Simulation summary

Calculations on Nb4W3Mo2 [P-3m1] with DFT-HSE06 yield an average DOS within approximately ±0.2 eV of the Fermi level of 0.480 states/eV per atom. With vdW-DF2, we obtain for MnN2Se2 [P-3m1] (-3% biaxial strain in the (0001) plane) an average DOS within approximately ±0.2 eV of the Fermi level of 0.273 states/eV per atom, a spin polarization P close to the Fermi level of -49.43 % and a largest on-site spin moment of 2.637 Bohr magnetons. With LDA+SOC, we obtain for Ru3Pt2Ni [C2/m] an average DOS within approximately ±0.2 eV of the Fermi level of 1.220 states/eV per atom. With DFT (LDA), we obtain for Cu2Ca3O5 [Immm] ((010) in-plane biaxial strain of +1%) an average DOS within approximately ±0.2 eV of the Fermi level of 0.238 states/eV per atom. Experiment gives MnGe (B20 cubic, P213) an ordered moment of 1.83 μB (for Mn, 10 K, neutron powder diffraction). Calculations on manganese monogermanide [P6/mmm] with HSEsol yield an average DOS within approximately ±0.2 eV of the Fermi level of 0.378 states/eV per atom, a spin polarization P close to the Fermi level of -12.80 % and a largest on-site spin moment of 3.976 Bohr magnetons. With v2-sregTM, we obtain for Al5PdY [P4/mmm] (-1% uniaxial strain parallel to [100]) an average DOS within approximately ±0.2 eV of the Fermi level of 0.312 states/eV per atom. Calculations on CuNa5N2 [I4/mmm] (+1% uniaxial strain parallel to [001]) with DFT (LDA) yield an average DOS within approximately ±0.2 eV of the Fermi level of 0.392 states/eV per atom, a strain energy per atom of 0.710 meV per atom and a uniaxial stress (+ tensile, − compressive) of 1.182 GPa. With EV93, we obtain for AlRh2Mn [P4/mmm] an average DOS within approximately ±0.2 eV of the Fermi level of 0.499 states/eV per atom, an average band velocity magnitude at EF of 2.996 10⁵ m/s, a spin polarization P close to the Fermi level of 64.06 % and a largest on-site spin moment of 3.522 Bohr magnetons. With TM, we obtain for FeZr2N [P6_3/mmc] an average DOS within approximately ±0.2 eV of the Fermi level of 0.417 states/eV per atom, a spin polarization P close to the Fermi level of 0.75 % and a largest on-site spin moment of 1.586 Bohr magnetons. Calculations on Pd2AgSb [P4/mmm] with DFT-HSE06 yield an average DOS within approximately ±0.2 eV of the Fermi level of 0.313 states/eV per atom and an average band velocity magnitude at EF of 9.006 10⁵ m/s. With DFT-PBEsol, we obtain for Ru7Co3 [C2/m] (at the lattice parameters of Co3Ni7) an average DOS within approximately ±0.2 eV of the Fermi level of 0.821 states/eV per atom. With DFT-PBEsol, we obtain for Al4CuPt3 [Pmmm] an average DOS within approximately ±0.2 eV of the Fermi level of 0.280 states/eV per atom. Calculations on Ba2CuO2F2 [I4/mmm] (at 8 GPa) with DFT-HSE06 yield an average DOS within approximately ±0.2 eV of the Fermi level of 0.077 states/eV per atom. Calculations on WTaCSi [R3m] with SOGGA11 yield an average DOS within approximately ±0.2 eV of the Fermi level of 0.731 states/eV per atom and an average band velocity magnitude at EF of 3.969 10⁵ m/s. With TASK, we obtain for FeCuCaGe2 [I-4m2] (remark: not the ground state) an average DOS within approximately ±0.2 eV of the Fermi level of 0.446 states/eV per atom, a spin polarization P close to the Fermi level of -38.77 % and a largest on-site spin moment of 2.973 Bohr magnetons. Calculations on Mo6W [I4/mmm] with DFT-PBEsol (remark: doubtful) yield an average DOS within approximately ±0.2 eV of the Fermi level of 0.572 states/eV per atom. With DFT-HSE06, we obtain for Hf3Pd [Pm-3n] an average DOS within approximately ±0.2 eV of the Fermi level of 0.756 states/eV per atom. With BLYP, we obtain for InCu2Li6 [Immm] an average DOS within approximately ±0.2 eV of the Fermi level of 0.359 states/eV per atom. With DFT (LDA), we obtain for AsS [Fm-3m] (remark: doubtful) an average DOS within approximately ±0.2 eV of the Fermi level of 0.640 states/eV per atom. Calculations on IrCuZnGa [I-4m2] with DFT-r2SCAN yield an average DOS within approximately ±0.2 eV of the Fermi level of 0.293 states/eV per atom and an average band velocity magnitude at EF of 7.607 10⁵ m/s. Calculations on CuSc3O [P4/mbm] with DFT-r2SCAN yield an average DOS within approximately ±0.2 eV of the Fermi level of 0.674 states/eV per atom. Calculations on Co2Ta [Fd-3m] (at 3 GPa) with DFT-r2SCAN yield an average DOS within approximately ±0.2 eV of the Fermi level of 0.771 states/eV per atom, a spin polarization P close to the Fermi level of 24.92 % and a largest on-site spin moment of 1.486 Bohr magnetons. With DFT-PBEsol, we obtain for AgCu3V6 [Amm2] ((100) in-plane biaxial strain of -2%) an average DOS within approximately ±0.2 eV of the Fermi level of 0.762 states/eV per atom, a strain energy per atom of 11.50 meV per atom and an average of the two in-plane principal stresses (tension taken as positive) of -7.483 GPa. Calculations on NbHf2CrN4 [C2/m] (at the lattice parameters of CrTi2NbN4) with DFT-PBEsol yield an average DOS within approximately ±0.2 eV of the Fermi level of 0.355 states/eV per atom, a spin polarization P close to the Fermi level of -1.57 % and a largest on-site spin moment of 0.846 Bohr magnetons. Calculations on Al3Mo2 [I4/mmm] ((001) in-plane biaxial strain of -2.4%) with DFT-PBEsol yield an average DOS within approximately ±0.2 eV of the Fermi level of 0.615 states/eV per atom and an average of the two in-plane principal stresses (tension taken as positive) of -4.878 GPa. Calculations on CaCu2In [R-3m] with OFR2 yield an average DOS within approximately ±0.2 eV of the Fermi level of 0.405 states/eV per atom and an average band velocity magnitude at EF of 7.734 10⁵ m/s. Calculations on A15 RuCr3 [Pm-3n] with DFT (LDA) (remark: doubtful: the average over energy may be far from the value at the Fermi level itself, and can even change the other way) yield an average DOS within approximately ±0.2 eV of the Fermi level of 1.458 states/eV per atom. With DFT-PBEsol, we obtain for CuNiRh4 [P3m1] an average DOS within approximately ±0.2 eV of the Fermi level of 1.498 states/eV per atom, a spin polarization P close to the Fermi level of -8.93 % and a largest on-site spin moment of 0.724 Bohr magnetons. Calculations on CoTi3Cu4 [P4mm] (+1.8% shear strain between [110] and [001]) with rSCAN yield an average DOS within approximately ±0.2 eV of the Fermi level of 0.967 states/eV per atom. With DFT-PBEsol, we obtain for NiPd4Co3 [Pmm2] (-1% uniaxial strain parallel to [010]) an average DOS within approximately ±0.2 eV of the Fermi level of 1.166 states/eV per atom, a spin polarization P close to the Fermi level of -76.82 %, a largest on-site spin moment of 1.988 Bohr magnetons, a strain energy per atom of 1.094 meV per atom and a uniaxial stress (+ tensile, − compressive) of -2.843 GPa. With DFT-PBEsol, we obtain for copper carbodiimide [R-3m] (uniaxial strain ∥ [0001]: -4.5%, transverse dimensions constant) an average DOS within approximately ±0.2 eV of the Fermi level of 0.458 states/eV per atom, an average band velocity magnitude at EF of 4.123 10⁵ m/s, a strain energy per atom of 26.73 meV per atom and a uniaxial stress (+ tensile, − compressive) of -19.66 GPa. With vdW-DF3-opt2, we obtain for L12 Pt3Ti [Pm-3m] (remark: doubtful) an average DOS within approximately ±0.2 eV of the Fermi level of 0.463 states/eV per atom and an average band velocity magnitude at EF of 2.369 10⁵ m/s.